| Formula | Symmetry | Case | expt. | Method | Result |
|---|---|---|---|---|---|
| zincblende MgTe | - | - | band gap = 3.67 eV (2 K) | an optimally tuned hybrid with spin-orbit coupling | calculated VBM–CBM gap 3.85 eV |
| ZnB₂₆C₄ | C2/m | temperature: 300 | - | Boltzmann equation in PET-MAD, on a structure that the potential relaxed and DFT didn't | off-diagonal fraction κOD/κL at 300 K (phonon Boltzmann transport, MLFF) 2.22 %; relative weight of the four-phonon channel in the scattering of phonons that carry heat, from MLIP-based Boltzmann transport at 300 K 2.2 %; phonon mean-free-path at a normalised accumulated thermal conductivity of 0.5 at 300 K (Peierls–Boltzmann equation, ML interatomic potential) 74.6 nm; lattice contribution to the a-axis thermal conductivity at 300 K (MLFF + BTE) 40.35 W/(m K); MLIP-BTE κl ∥ b at 300 K 21.27 W/(m K); c-axis phonon thermal conductivity κph at T = 300 K (Boltzmann transport equation, MLFF) 32.79 W/(m K) |
| Zn₂Al₇Zr₂₁N₃₃ | Cm | - | - | r2SCAN | calculated VBM–CBM gap 0.00 eV |
| Mg₃B₅C | Cmmm | - | - | anisotropic Eliashberg theory in r²SCAN | anisotropic Eliashberg Tc with the r2SCAN functional (incl. SOC correction, if any) 25.2 K |